DFT results

| compound | space group | system | functional | result | observed |
|---|---|---|---|---|---|
| CdS | R-3m | - | r2SCAN+D3(BJ) | average volume per atom 24.5 A^3/atom | CdS (F-43m): volume 24.81 Å³/atom (diffraction) |
| CuMn2O4 | Fd-3m | spins up-up-down-down | DFT-HSE06 | magnetization M 0.00 μB/atom | - |
| Ta4Nb7 | P-1 | -1.5% biaxial strain in the (001) plane | BEEF-vdW | electronic DOS in a window of about ±0.4 eV centered on the Fermi energy 1.412 states/eV per atom | - |
| MoTe2 | P-6m2 | at 2 GPa | evGW0@PBEsol | energy at which optical absorption first reaches 10 per micrometre 1.687 eV; R at 589 nm 46.68 %; imaginary part of the refractive index at 589 nm 1.473; index of refraction at 193 nm 1.202; imaginary part of the refractive index at 193 nm 2.042 | MoTe2 (2H, P63/mmc) at ambient pressure: refractive index 3.3 (at 1550 nm, along c, spectroscopic ellipsometry) |
| Kr | P63/mmc | - | HSE06+BSE | ground-state direct-exciton binding energy 2.060 eV; energy of the lowest optically active exciton 6.581 eV; BSE refractive index at 589 nm 1.442 | Kr (solid, Fm-3m): exciton binding energy 1.5 eV (Frenkel exciton, gap minus lowest exciton energy), refractive index 1.346 (at 546.1 nm, solid at the triple point) |
| Co3Ag2Cu2 | Cm | at 15 GPa | DFT-PBEsol | average volume per atom 11.6 A^3/atom | - |
| FeCo5Al4 | P4/mmm | - | DFT-r2SCAN | average volume per atom 11.4 A^3/atom | - |
| LiZn2GaS4 | I-42m | -0.8% biaxial strain in the (100) plane | DFT-HSE06 | c-axis length 10.53 angstrom; crystal density 3.526 g cm⁻³; average nearest-neighbor distance 2.311 angstrom; minimum first-shell distance around S 2.279 angstrom; d_max from S to its first coordination shell 2.395 angstrom; lattice strain perpendicular to the (100) planes 0.858 % | - |
| NaCdSi | P4/nmm | - | MACE-MPA-0 (machine-learned potential) | wavenumber of the lowest-lying optical phonon at the Brillouin zone centre (negative if imaginary) 82.52 cm-1 | - |
| Fe2PtAgNi4 | P4/mmm | - | DFT-r2SCAN | formation energy -0.02 eV per atom | - |
| Mg2La3LuO8 | Amm2 | - | DFT-r2SCAN | electron band mass 0.56 m_0 | - |
| BaMo2O4 | Imma | - | r2SCAN0 | magnetization M 0.00 μB/atom | - |